Simulation summary

Calculations on an isolated sheet of HfTeSe2 with PBE yield a density of states within about 0.2 eV of the Fermi level of 0.107 states/eV per atom.
Calculations on Sn2GePb in Pmm2 with PBE yield a transverse speed of sound in a polycrystal of 1.750 km/s and an elastic Debye temperature of 176.9 K.
With PBE, we obtain for TiNbN2 in P-6m2, #187 a lattice constant a of 2.934 Å, a lattice constant c of 5.576 Å, a density of 6.742 g/cm³, a mean distance to the nearest neighbour of 2.188 Å and a shortest distance from Nb to another atom of 2.205 Å.
With MS2, we obtain for ScGaAl2P4 in P4/mmm (+1% biaxial strain in the (001) plane) a density of states within about 0.2 eV of the Fermi level of 0.265 states/eV per atom.
With LDA, we obtain for Rh2Ni in P-3m1, #164 a volume of 12.3 Å³/atom.
Calculations on Co2CuAl in P4/mmm, #123 with EAM (force field) yield a shear modulus (Hill average) of 39.07 GPa, a Young's modulus (Hill average) of 105.0 GPa, a Poisson's ratio (Hill average) of 0.344, a longitudinal speed of sound in a polycrystal of 4.846 km/s, a transverse speed of sound in a polycrystal of 2.364 km/s and an elastic Debye temperature of 341.8 K.
With CHGNet 0.3.0+D3(BJ) (machine-learned potential), we obtain for wurtzite cadmium sulfide ((0001)-plane biaxial strain: +1%) (remark: without LO-TO splitting) a top optical phonon of 259 cm-1. In the lab, CdS (F-43m) shows a highest zone-centre phonon of 246 cm⁻¹ (film, 4.1 nm, 100 K, in situ resonant Raman).
With PBE, we obtain for YScAlN3 in P3m1, #156 an energy of formation of -1.52 eV/atom.
Calculations on B6N5As in R32, #155 (under 3 GPa) with HSE06@PBE yield a calculated smallest direct gap of 2.476 eV.
Calculations on double perovskite Ba2FeMoO6 in Fm-3m with PBE yield a volume of 13.4 Å³/atom. In experiments on it, the volume is 13.13 Å³/atom (diffraction).
With PBEsol, we obtain for W2MoSi6 in C222, #21 (under 10 GPa) a lattice constant a of 4.512 Å, a lattice constant b of 7.824 Å, a lattice constant c of 6.514 Å, a density of 9.128 g/cm³, a mean distance to the nearest neighbour of 2.524 Å and a shortest distance from W to its first shell of neighbours of 2.540 Å.
Calculations on HfGeSi2O8 in I-4m2, #119 ((001)-plane biaxial strain: -1%) with PBEsol yield a lattice constant a of 6.329 Å, a lattice constant c of 6.041 Å, a density of 5.973 g/cm³, a mean distance to the nearest neighbour of 1.702 Å, a shortest distance from Hf to its first shell of neighbours of 2.032 Å and a longest distance from Hf to its first shell of neighbours of 2.268 Å.
Calculations on InGa5PAs5 in Cm, #8 ((010)-plane biaxial strain: +1.5%) with PBE yield an energy relative to the unstrained cell of 3.967 meV/atom and a mean in-plane stress, positive in tension of 1.846 GPa.
With LDA, we obtain for CaCo2O4 in Cmcm, #63 an energy relative to the Pnma structure of 125.8 meV/atom.
Calculations on chalcopyrite copper gallium sulfide in I-42d, #122 with LDA yield a volume of 17.9 Å³/atom. Experiment gives it a volume of 18.72 Å³/atom (diffraction).
With PBEsol, we obtain for rock-salt barium sulfide in Fm-3m, #225 a calculated smallest direct gap of 2.297 eV. Experiment gives it a smallest direct gap of 3.94 eV (NaCl type, single crystal, 2 K, direct gap at X point).
Calculations on CeCu2Ge2 in I4/mmm, #139 ((001)-plane biaxial strain: +2.25%) with PBE yield a largest spin moment on one atom of 0.589 μB, an energy relative to the unstrained cell of 7.551 meV/atom and a mean in-plane stress, positive in tension of 2.909 GPa. When unstrained CeCu2Ge2 (ThCr2Si2 type, I4/mmm) is measured, the ordered moment is 0.74 μB (for Ce).
With PBE, we obtain for Mn2IrPd in C2/m, #12 ((001)-plane biaxial strain: -1%) a density of states within about 0.4 eV of the Fermi level of 1.001 states/eV per atom and a largest spin moment on one atom of 3.034 μB.
Calculations on rock-salt silicon carbide with rVV10 yield a density of 3.933 g/cm³, a mean distance to the nearest neighbour of 2.038 Å, a lattice constant a of 4.076 Å and a shortest distance from Si to another atom of 2.038 Å. Experimentally, SiC (phase not stated) has a density of 3.21 g/cm³ (pore-free).
Calculations on ordered Hf0.5Ti0.5GeO4 in I-4, #82 with MACE-MPA-0 (machine-learned potential) yield a volume of 10.1 Å³/atom.
With SevenNet-0 (machine-learned potential), we obtain for Lu4PO4Cl in C2/m a bulk modulus of 68 GPa.
Calculations on ordered AlTe0.5Se0.5 in R3m, #160 with PBEsol+D3(BJ) yield a volume of 26.1 Å³/atom.
With r2SCAN, we obtain for ZnBi2GeO6 in R3, #146 (at the lattice parameters of ZnBi2SnO6) a mean electron mass of 0.81 m_e.
Calculations on Ti2NbVO8 in C2/m, #12 (under 6 GPa) with SCAN yield a largest spin moment on one atom of 1.691 μB.
Calculations on ordered CdS0.75Se0.25 in R-3m, #166 (under 1.5 GPa) with PBEsol (remark: doubtful) yield a density of states within about 0.2 eV of the Fermi level of 0.097 states/eV per atom.
Calculations on ScInTe2Se in P2/m, #10 with MACE-MPA-0 (machine-learned potential) yield a lowest optical phonon at the zone centre (negative if imaginary) of -43.91 cm⁻¹.
Calculations on Ti8CN7 in Cmmm, #65 ((001)-plane biaxial strain: +3%) with PBE yield a density of states within about 0.4 eV of the Fermi level of 0.433 states/eV per atom, an energy relative to the unstrained cell of 30.74 meV/atom and a mean in-plane stress, positive in tension of 15.87 GPa.
With PBE+U, we obtain for Eu4TlAl in F-43m a volume of 36.4 Å³/atom.
Calculations on TiInP2 in P4/mmm, #123 with PBEsol yield a density of states within about 0.2 eV of the Fermi level of 0.521 states/eV per atom and a mean Fermi velocity of 5.223 10⁵ m/s.
Calculations on eta2-AlCu in C2/m, #12 (C2/m starting geometry) with PBE+D3 yield a density of states within about 0.2 eV of the Fermi level of 0.206 states/eV per atom.
With PBEsol, we obtain for Fe3Co3Pb2C2 in Pmmm an energy of formation of 0.23 eV/atom.
Calculations on NaIn5S8 in F-43m, #216 with PBEsol yield a mean electron mass of 0.09 m_e.